Computed values

When the hafnium zirconium nitride Hf₅ZrN₆ (space group C2/m) is calculated with MACE-MPA-0 (machine-learned potential), the E_form is -1.81 eV/atom.

We ran hybrid DFT (HSE06) on a sheet of ScSbTe₂Se (remark: doubtful) and found that its E_vac − E_CBM is 4.41 eV.

When the yttrium indium aluminum oxide YIn₂AlO₆ (space group R3) is calculated with AM05, the calculated smallest valence-to-conduction band gap at the same k-point is 2.477 eV.

When the strontium tin titanium oxide Sr₂SnTiO₆ (space group I4/m) is calculated with MACE-MPA-0 (machine-learned potential) (remark: without LO-TO splitting), the highest-frequency Γ mode without LO–TO splitting is 743 cm^-1.

We ran DFT (PBEsol) on HfTiVN3 (space group P3m1) (+0.8% biaxial strain in the (10-10) plane) and found that its V/N is 9.8 Å³/atom.

When the barium hafnium tin oxide Ba₃HfSn₂O₉ (space group P4/mmm) (biaxially strained by -1% in the (001) plane) is calculated with DFT (PBE), the E_strained − E_unstrained is 3.086 meV/atom and the average in-plane stress (tensile positive) is -3.197 GPa.

When TaP2SbO10 (space group P4mm) is calculated with MACE-MPA-0 (machine-learned potential), the lowest zone-center optical phonon frequency (negative if imaginary) is -544.3 cm^-1.

We ran DFT (PBE) on the scandium bismuth iron oxide ScBi₂FeO₆ (space group R3) and found that its hole effective mass (harmonic mean over directions) is 3.344 m_e and its highest spin magnetic moment among all atomic sites is 3.951 Bohr magnetons.

We ran DFT (PBEsol) on AgCu2Sn (space group Pmn21) (-1% biaxial strain in the (001) plane) and found that its length of lattice vector a is 4.393 angstrom, its lattice constant b is 4.975 angstrom, its cell parameter along the c axis is 5.582 angstrom, its ρ is 9.628 g/cm3, its mean nearest-neighbour distance is 2.699 angstrom and its smallest first-neighbour distance of copper is 2.683 angstrom.

When Pt₃PdGe₂Si₂ (space group Pm) (biaxially strained by +2.4% in the (001) plane) is calculated with DFT (r2SCAN), the electronic density of states near the Fermi level (within about 0.2 eV) is 0.241 states/eV per atom.

We ran DFT (PBE) on the nickel palladium rhodium sulfide NiPdRh₄S₈ (space group F-43m) (biaxially strained by +2.4% in the (001) plane) and found that its V/N is 17.3 Å³/atom.

We ran HSE06@PBE on AlB2N3 (space group Amm2) (at 4 GPa) and found that its calculated E_gap is 3.47 eV.

We ran DFT (LDA) on the indium aluminum gallium selenide In₂AlGaSe₆ (space group P-6m2) (remark: doubtful: it includes the strain energy of another functional's geometry) and found that its E_form is -0.50 eV/atom.

When the yttrium bismuth oxide Y₂BiO₂ (space group I4/mmm) (+1.5% biaxial (001) strain at constant perpendicular cell length) is calculated with DFT (LDA) (remark: without LO-TO splitting), the highest-frequency Γ mode without LO–TO splitting is 537 cm^-1.

Measurements on MgTe (wurtzite, P63mc) at ambient pressure find a density of 3.85 g/cm³. We ran DFT (LDA) on MgTe (magnesium telluride) (space group P6₃/mmc) (external pressure of 2 GPa) and found that its length of lattice vector a is 4.753 angstrom, its cell parameter along the c axis is 5.965 angstrom, its ρ is 4.322 g/cm3, its mean nearest-neighbour distance is 2.744 angstrom, its smallest first-neighbour distance of magnesium is 2.744 angstrom and its longest Mg bond length in the first coordination shell is 2.983 angstrom.

We ran hybrid DFT (HSE06) on TiSnSi2O8 (space group P3) (P3 order with 50% unlike pairs) and found that its calculated E_gap is 5.07 eV.

We ran PBE+D4 on the potassium beryllium nitride KBeN (space group Cmce) (remark: doubtful: it includes the strain energy of another functional's geometry) and found that its E_form is -0.54 eV/atom.

We ran r2SCAN+D3(BJ) on 1T-PtS2 (space group P-3m1) and found that its bulk elastic modulus is 51 GPa.

We ran DFT (LDA) on PbAs₂S₂Te₂ (space group R-3m) and found that its lowest zone-center optical phonon frequency (negative if imaginary) is 41.84 cm^-1.

In experiments on InSe (P-6m2), the band gap is 1.31 eV (4 K, near-band-edge photoluminescence peak). When ε-indium monoselenide (space group P-6m2) is calculated with B3PW91, the calculated E_gap is 1.35 eV.

When the cobalt ruthenium silicide Co₃RuSi₈ (space group Pmmm) is calculated with DFT (LDA), the electronic density of states near the Fermi level (within about 0.4 eV) is 0.419 states/eV per atom.

Measurements on Ni21B6Sb2 (Fm-3m) find a = 10.585 Å (diffraction). When Ni₂₁B₆Sb₂ (space group Fm-3m) is calculated with DFT (PBE), the length of lattice vector a is 10.57 angstrom.

We ran DFT (PBE) on Re₃MoS₄Te₄ (space group R3m) (biaxially strained by -1.5% in the (0001) plane) and found that its length of lattice vector a is 7.063 angstrom, its cell parameter along the c axis is 18.12 angstrom, its ρ is 8.227 g/cm3, its mean nearest-neighbour distance is 2.499 angstrom, its smallest first-neighbour distance of sulfur is 2.345 angstrom and its longest S bond length in the first coordination shell is 2.350 angstrom.

We ran DFT (r2SCAN) on Fe₆TeSe₅ (space group R3) (external pressure of 2 GPa) and found that its calculated smallest valence-to-conduction band gap at the same k-point is 0.692 eV.

We ran PET-MAD-S 1.6 (machine-learned potential) on CdPb (space group P-6m2) and found that its E_form is 0.09 eV/atom.

We ran PBE+D3(BJ) on CuPS2 (space group Pnma) and found that its ρ is 3.754 g/cm3, its mean nearest-neighbour distance is 2.177 angstrom, its length of lattice vector a is 5.765 angstrom, its lattice constant b is 3.459 angstrom and its mean P-site bond distance (CN = 3) is 2.242 angstrom.

When HfTe₂ (hafnium ditelluride) (space group P-3m1) is calculated with DFT (LDA), the V/N is 27.7 Å³/atom.

We ran DFT (PBEsol) on the lithium silver niobium oxide Li₂AgNbO₄ (space group P-6m2) (external pressure of 4 GPa) and found that its V/N is 12.0 Å³/atom.

We ran r2SCAN+D3(BJ) on MgZnSn2O6 (space group R3) and found that its electron band mass is 0.27 m_e.

In experiments on unstrained NaSbO3 (R-3), the refractive index is 1.75 (powder, commercial grade, about 95% pure) and the size of the birefringence is 0.21 (at 589 nm, optically negative, rotary compensator). When ilmenite NaSbO3 (space group R-3) (+1.2% biaxial strain in the (0001) plane) is calculated with DFT (PBE), the lowest zone-center optical phonon frequency (negative if imaginary) is 144.0 cm^-1, the ε∞ (isotropic average) is 3.364, the orientationally averaged refractive index in the long-wavelength limit is 1.834 and the refractive index difference ne − no is -0.257.

When the scandium copper indium oxide ScCu₂InO₄ (space group C2/m) (biaxially strained by +2.4% in the (100) plane) is calculated with DFT (PBEsol), the length of lattice vector a is 11.43 angstrom, the lattice constant b is 3.335 angstrom, the cell parameter along the c axis is 5.806 angstrom, the ρ is 5.347 g/cm3, the mean nearest-neighbour distance is 1.904 angstrom and the smallest first-neighbour distance of oxygen is 1.813 angstrom.

We ran vdW-DF-cx on the barium strontium titanium oxide Ba₂SrTi₃O₉ (space group P4mm) (remark: doubtful: it includes the strain energy of another functional's geometry) and found that its E_form is -3.50 eV/atom.